Calculated properties

We ran r²SCAN+U on RbMnMo2O8 [C2/m] and found that its mean atomic volume is 18 Å3/atom.
When Ba3ZnGa4 [Pmmn] is calculated with DFT (r2SCAN), the mean atomic volume is 30 Å3/atom.
We ran r²SCAN+rVV10 on C3H3O2Br [Cmc2_1] and found that its mean atomic volume is 12 Å3/atom. Measurements on it find a volume of 12.01 Å³/atom (100 K, diffraction).
When C10H10N4O [Cc] is calculated with r²SCAN+rVV10, the mean atomic volume is 9 Å3/atom.
When MoMn8Ru3 [P3m1] is calculated with DFT (r2SCAN), the mean atomic volume is 13 Å3/atom.
We ran DFT (r2SCAN) on MoZn2Al [P4/mmm] and found that its mean atomic volume is 14 Å3/atom.
We ran DFT (r2SCAN) on NbRu [Pmma] and found that its mean atomic volume is 16 Å3/atom. Experiment gives NbRu (P4/mmm) a volume of 15.21 Å³/atom (diffraction).
We ran DFT (r2SCAN) on La2Ni4GeAs3 [P-4m2] and found that its mean atomic volume is 17 Å3/atom.